Sn2Hf4SiGeO16 [P-4m2] by PBEsol → density 7.478 g/cm3, avg. NN distance r_NN 1.863 Å, lattice parameter along the a axis 6.713 Å, unit cell dimension c 6.445 Å, average distance from Si to its 4 nearest neighbors 1.653 Å, average distance from Ge to its 4 nearest neighbors 1.762 Å
hexagonal niobium disilicide by PBE → density 5.609 g/cm3, avg. NN distance r_NN 2.588 Å, lattice parameter along the a axis 4.810 Å, unit cell dimension c 6.607 Å, average distance from Nb to its 10 nearest neighbors 2.715 Å; vs expt.: density 5.7 g/cm³ (X-ray), a = 4.785, c = 6.576 Å (CrSi2 type (C40), X-ray diffraction)
H4Pb2CuO4Br2 [P4mm] by PBEsol → density 5.877 g/cm3, avg. NN distance r_NN 1.529 Å, lattice parameter along the a axis 5.891 Å, unit cell dimension c 5.746 Å, average nearest-neighbor distance for bromine atoms 2.542 Å
AlGa4As3PSb [Cm] by PBEsol → density 4.880 g/cm3, avg. NN distance r_NN 2.435 Å, lattice parameter along the a axis 20.97 Å, unit-cell edge length b 4.042 Å, unit cell dimension c 5.699 Å, β (conventional cell) 105.7 °
Bi2Cs3AsF18 [P-3] by r2SCAN → density 4.748 g/cm3, avg. NN distance r_NN 2.066 Å, lattice parameter along the a axis 7.860 Å, unit cell dimension c 8.063 Å, average distance from As to its 6 nearest neighbors 1.750 Å, average distance from Bi to its 6 nearest neighbors 2.014 Å
chalcopyrite silver selenogallate [I-42d] by PBEsol → density 5.733 g/cm3, avg. NN distance r_NN 2.470 Å, lattice parameter along the a axis 5.917 Å, unit cell dimension c 11.10 Å, average distance from Se to its 4 nearest neighbors 2.513 Å; vs expt.: density 5.71 g/cm³ (single crystal), a = 5.973, c = 10.88 Å (chalcopyrite)
MoRu2IrO8 [Pm] by r2SCAN → density 7.963 g/cm3, avg. NN distance r_NN 1.943 Å, lattice parameter along the a axis 4.535 Å, unit-cell edge length b 3.138 Å, unit cell dimension c 9.061 Å, β (conventional cell) 90.35 °
Hg4TeSe3 [P-43m] by PBE → density 7.531 g/cm3, avg. NN distance r_NN 2.742 Å, lattice parameter along the a axis 6.360 Å, average distance from Te to its 4 nearest neighbors 2.835 Å, average distance from Se to its 4 nearest neighbors 2.728 Å
In2Al5ScN8 [P2/m] by PBEsol → density 5.556 g/cm3, avg. NN distance r_NN 2.079 Å, lattice parameter along the a axis 5.218 Å, unit-cell edge length b 3.014 Å, unit cell dimension c 10.06 Å, β (conventional cell) 99.95 °
Pd5Sr [P6/mmm] by PBEsol → density 9.464 g/cm3, avg. NN distance r_NN 2.745 Å, lattice parameter along the a axis 5.366 Å, unit cell dimension c 4.360 Å, average distance from Pd to its 6 nearest neighbors 2.676 Å; vs expt.: density 9.266 g/cm³ (Cu5Ca type), a = 5.383, c = 4.392 Å (diffraction)
A15 GaNb3 by r2SCAN → density 8.422 g/cm3, avg. NN distance r_NN 2.656 Å, lattice parameter along the a axis 5.160 Å, average distance from Ga to its 12 nearest neighbors 2.885 Å; vs expt.: a = 5.172 Å (A15)
Mo2ZrHfS8 [Pm] by r2SCAN+D3(BJ) → density 5.024 g/cm3, avg. NN distance r_NN 2.477 Å, lattice parameter along the a axis 5.809 Å, unit-cell edge length b 3.352 Å, unit cell dimension c 12.34 Å, β (conventional cell) 99.03 °